Calculated properties

wurtzite beryllium sulfide, at p = 4 GPa by HSE06 → calculated electronic band gap 4.5 eV [lab value: BeS (F-43m) at ambient pressure: band gap 5.5 eV]
RbAgF2 in R-3m by HSE06 → calculated electronic band gap 4.3 eV
rutile hafnium oxide, (001) biaxial strain, ε = -1% by HSEsol → calculated electronic band gap 5.6 eV [lab value: unstrained HfO2 (monoclinic, P21/c): band gap 5.54 eV (single crystal, optical measurement quoted from earlier work)]
Na2Cs2OIBr in I4mm by GW (G₀W₀@PBEsol) → calculated electronic band gap 2.9 eV
BaHOBr in P63mc by PBEsol+D3(BJ) → calculated electronic band gap 4.4 eV
ZnPb4S4Se in R3m by AM05 → calculated electronic band gap 0.9 eV
Zn2SSe in R3m, (0001) biaxial strain, ε = +1% by r2SCAN → calculated electronic band gap 2.0 eV
Zn4CdSe5 in R3m, (0001) biaxial strain, ε_∥ = -2.25%, ε_⊥ = 0 by revM11 (remark: doubtful: the k-mesh, or the interpolation on it, may be too coarse) → calculated electronic band gap 7.8 eV [lab value: Cd0.2Zn0.8Se (alloy, zincblende, F-43m): band gap 2.37 eV (film, 300 K, spectroscopic ellipsometry)]
GaCdSbSe in R3m by MS-PBEl → calculated electronic band gap 0.3 eV
Nb2SrBa3O9 in P-3m1 by r2SCAN → calculated electronic band gap 3.5 eV
GaInCu2 in P4/mmm, constrained to the Ir2InGa lattice by r2SCAN+SOC → calculated electronic band gap 0.0 eV
GeBiSe3 in R-3, constrained to the SiBiSe3 lattice by HSE12 → calculated electronic band gap 1.2 eV
AlGaCaSe4 in Cmcm by DD-r2SCANH → calculated electronic band gap 2.5 eV
B5P2As2Sb in R3m by optB86b-vdW → calculated electronic band gap 0.4 eV
CuLaSi in I-4m2 by r2SCAN+D4 → calculated electronic band gap 0.0 eV
yttrium diboride (YB2) in Cmcm by HSE06 → calculated electronic band gap 0.0 eV [lab value: YB2 (phase not stated): band gap 0 eV (metallic, no gap)]
YLa3O6 in P3m1 by DD-PBE0 → calculated electronic band gap 6.0 eV
barium disulfide (BaS2) in I4/mcm by PBEsol → calculated electronic band gap 1.2 eV [lab value: BaS2 (C2/c): band gap 2.72 eV (nanostructure, diffuse reflectance)]
Na4GaICl4 in C2/m by DD-r2SCANH → calculated electronic band gap 6.1 eV
CuGaSeS in Cc by PBEsol → calculated electronic band gap 0.5 eV [lab value: CuGaSeS (I-42d): optical gap 1.92 eV (absorption)]
LuHf2Ir3Co3In3 in Imm2 by r2SCAN (remark: not the ground state) → calculated electronic band gap 0.0 eV
MgSrO2 in I41/amd by GW (G₀W₀@HSE06) → calculated electronic band gap 5.8 eV
Ir2RuW in Cmcm by HSE06 → calculated electronic band gap 0.0 eV
Ta2Co in I4/mcm, +1% biaxial strain in the (110) plane by HSE06 → calculated electronic band gap 0.0 eV [lab value: unstrained Ta2Co (C16, I4/mcm): band gap 0 eV (a metal, no gap)]